AlCl3 in C2/m, neutral chlorine vacancy (site 1 of 2), 32-atom supercell at -1.5% (001) epitaxial strain by PBE+D3(BJ) → mean outward displacement of first-shell atoms from the defect site -0.036 angstrom, maximum atomic displacement in the host lattice 0.269 angstrom
gray antimony (Sb) by r²SCAN → average volume per atom 31.6 Å³/atom [measured: volume = 30.14 Å³/atom (diffraction)]